Task: estimate the r2SCAN meta-GGA result for Pb(AsF6)F3 [C2/c].
Answer: magnetic moment per atom 0.00 μ_B/atom

Q: What does VASP (HSE06) give for H on strained Si(111) (ε = +2%)?
A: The electron affinity χ is 3.86 eV.

Q: What does VASP (LAK) give for a cation-initiated AlInP₂-on-Ga₃InAs₄ heterostructure containing Si–Si atom pairs, with the substrate under +0.25% strain (remark: positive if it keeps its carrier in the second material)?
A: The VBO is 1.07 eV and the offset between the conduction band minima is 0.112 eV.

Q: What does r2SCAN+rVV10 give for a (001) slab of tetragonal Mo₄LiB₄ [P4̄m2]?
A: The specific surface energy is 0.50 J/m^2.

Task: estimate the r2SCAN+rVV10 result for a (011) slab of orthorhombic Pd₂Ba [Imma].
Answer: work function Φ 2.18 eV

Q: What does r2SCAN meta-GGA give for 2H-InCuO₂ [P6₃/mmc]?
A: The volume is 13.7 Å^3/atom.
Experimentally, InCuO2 (R-3m) has a volume of 13.60 Å³/atom (diffraction).

Q: What does r2SCAN meta-GGA give for hexagonal RhGe [P6/mmm] (spin-unpolarized)?
A: The volume is 16.5 Å^3/atom.
Experiment gives RhGe (Pnma) a volume of 15.01 Å³/atom (diffraction).

Q: What does r2SCAN meta-GGA give for the (0001) surface of Ti2SnN [P63/mmc]?
A: The specific surface energy is 1.66 J/m^2.

Task: estimate the r2SCAN meta-GGA result for polar o-HfO₂ (+1 Al, +1 La, +1 O, −2 Hf), q = −2, config. 627913.
Answer: energy relative to the starting structure -0.56 eV

Task: estimate the r2SCAN meta-GGA result for tetragonal Ga₃CuLu [P4/nmm].
Answer: volume 17.2 Å^3/atom

Q: What does r2SCAN meta-GGA give for TiSnO3 [R3m]?
A: The computed energy gap is 1.86 eV.
Experimentally, TiSnO3 (R-3) has a band gap of 1.82 eV (powder, diffuse reflectance).

Q: What does VASP (PBEsol) give for ZnTe, doped with 10^16 cm⁻³ Na, grown at 1000 °C with anion share 1 and 10^−1 bar of hydrogen, annealed at 500 °C (remark: in holes, at the solubility limit)?
A: The log10 of the maximum achievable doping in cm⁻³ is 19.61.